compound, symmetry, system, method, mean atomic volume [Å^3/atom], observed
Sc2Sr2O5, Cmce, -, HSE06, 13, -
Fe4Er3Ge4, Immm, -, r²SCAN, 17, -
Rh40Ta15Ge8, Cm, -, revTPSS, 15, -
BSe2, P21, no spin, r2SCAN+rVV10, 25, -
LaNi2Ga5, Immm, -, r²SCAN, 17, -
Sc6AsS4, Cmcm, -, r²SCAN, 19, -
TiSr3O5, Pmmn, -, r²SCAN, 15, -
SrSiTeO6, P312, -, r²SCAN, 13, -
BaFe2As2, I4/mmm, -, r²SCAN, 22, "volume = 20.43 Å³/atom (293 K, diffraction)"
Ru3Ta5, Cmmm, -, r²SCAN, 16, -
VMnNaO4, Pnma, -, r2SCAN+rVV10, 12, "volume = 12.49 Å³/atom (293 K, diffraction)"
Cu8Mg16PtIn7Se32, P1, -, r2SCAN+rVV10, 25, -
γ-MoNa2O4, -, -, HSE06, 15, "MoNa2O4 (Fd-3m): volume = 13.50 Å³/atom (298 K, diffraction)"
Ga2BaGeS6, P1, -, r²SCAN, 24, -
CrFeTeO6, P42nm, -, r2SCAN+U, 11, -
Ru3WSi2, P4/mmm, -, r²SCAN, 13, -